Stillinger-Weber (force field) predicts that triclinic Cd$_{4}$ZnHgSe$_{6}$ [#1] has a V/N of 26.9 Å³/atom. As measured, Ag2O (Pn-3m) has a volume of 17.50 Å³/atom (diffraction). GAM predicts that orthorhombic disilver oxide (Ag$_{2}$O) [#74] (remark: doubtful: it relaxed to a cell whose proportions differ from the given one's by over 8%) has a V/N of 19.8 Å³/atom. When VF4 (P21/c) is measured, the volume is 12.83 Å³/atom (diffraction). vdW-DF-cx predicts that monoclinic vanadium(IV) fluoride (VF$_{4}$) [#14] (FM ordering) has a V/N of 12.7 Å³/atom. DFT (r2SCAN) predicts that monoclinic Nb$_{2}$Ni$_{2}$Zn$_{3}$ [#12] has a V/N of 14.0 Å³/atom. DFT (PBEsol) gives orthorhombic Fe$_{5}$CoPd$_{3}$Pt [#25] a V/N of 12.8 Å³/atom. DFT (r2SCAN) predicts that orthorhombic Pt$_{6}$Ni$_{5}$Si [#65] has a V/N of 13.1 Å³/atom. EAM (force field) predicts that orthorhombic PdAu$_{2}$ [#63] has a V/N of 16.2 Å³/atom. r2SCAN-L gives C2InSiZr4 [P-6m2] a V/N of 17.3 Å³/atom. SevenNet-0 (machine-learned potential) predicts that orthorhombic YLu$_{2}$TaO$_{7}$ [#63] (+1.5% equibiaxial strain in (001)) has a V/N of 13.2 Å³/atom. DFT (PBEsol) gives trigonal ordered Hg$_{0.375}$Mg$_{0.625}$S$_{0.875}$Se$_{0.125}$ [#156] a V/N of 24.0 Å³/atom. DFT (LDA) gives cubic TiTaFeCo [#216] (-1% equibiaxial strain in (001)) (remark: doubtful) a V/N of 12.8 Å³/atom. DFT (PBEsol) gives rhombohedral Ta$_{3}$WSi$_{3}$ [#160] a V/N of 16.6 Å³/atom. DFT (r2SCAN) gives rhombohedral LiNCO [#148] a V/N of 12.9 Å³/atom. r2SCAN+rVV10 gives cubic Cs$_{2}$RbCrF$_{6}$ [#225] a V/N of 18.8 Å³/atom. SevenNet-l3i5 (machine-learned potential) gives rhombohedral ScTi$_{2}$AsO$_{6}$ [#146] a V/N of 12.3 Å³/atom. DFT (LDA) predicts that cubic ScIr$_{2}$Cd [#225] has a V/N of 15.7 Å³/atom. When CsAu (Pm-3m) at ambient pressure is measured, the volume is 38.60 Å³/atom (293 K, diffraction). DFT (PBEsol) predicts that cubic caesium auride (CsAu) [#221] (P = 2 GPa) has a V/N of 32.8 Å³/atom. MACE-MPA-0 (machine-learned potential) predicts that monoclinic Ga$_{2}$Al$_{3}$O$_{8}$ [#12] has a V/N of 10.1 Å³/atom. mBEEF gives RuWO4 [I41md] a V/N of 10.9 Å³/atom. PET-MAD-S 1.6 (machine-learned potential) gives monoclinic TiMo$_{3}$N$_{4}$ [#10] (+3% equibiaxial strain in (001)) a V/N of 10.3 Å³/atom. DFT (PBEsol) predicts that monoclinic Tl$_{2}$Cu$_{2}$ZrSe$_{4}$ [#12] (-1% equibiaxial strain in (001)) has a V/N of 22.2 Å³/atom. SevenNet-l3i5+D3(BJ) (machine-learned potential) gives rhombohedral Al$_{2}$PbZrO$_{6}$ [#146] a V/N of 10.9 Å³/atom. rMS-RPBEl gives cubic RhSi$_{2}$ [#225] a V/N of 15.1 Å³/atom. MACE-MPA-0 (machine-learned potential) predicts that IrPtNi2Al4 [I4mm] (+1.5% uniaxial strain along [110]) has a V/N of 13.3 Å³/atom.